Calculated properties

compound & symmetry & case & method & net spin moment [μB/atom] & observed \\
\hline
Fe$_2$Ni$_3$Pd$_2$ & C2/m & - & SOGGA & 1.18 & - \\
perovskite O$_3$RbU & - & - & r²SCAN & 0.20 & - \\
Fe2Ni7 & P-62m & - & r²SCAN-L & 1.10 & - \\
SbTeU & I4/mmm & - & r²SCAN & 0.92 & SbTeU (P4/nmm): saturation moment per atom 0.6433 μB (2 K, vibrating-sample magnetometry) \\
BaVAs2O8 & C2/m & +1% biaxial strain in the (001) plane, other dimensions held & HSE06 & 0.08 & - \\
NbFe2Au8 & C2/m & on the lattice of NbFe2Pd8 & r²SCAN & 0.58 & - \\
Sr3Fe2O4Cl2 & I4/mmm & - & LDA & 0.61 & - \\
Co$_6$InMn$_5$ & Cmmm & - & GGA-PBEsol & 1.67 & - \\
AlCrPt$_2$ & P4/mmm & at the lattice parameters of CrPt$_2$Ga & r²SCAN+SOC & 0.00 & - \\
AlCoNbPt & F-43m & - & WC & 0.35 & - \\
neodymium cuprate & I4/mmm & - & LDA (VWN) & 0.80 & - \\
F$_6$KU & R-3 & - & BLYP+U & 0.12 & - \\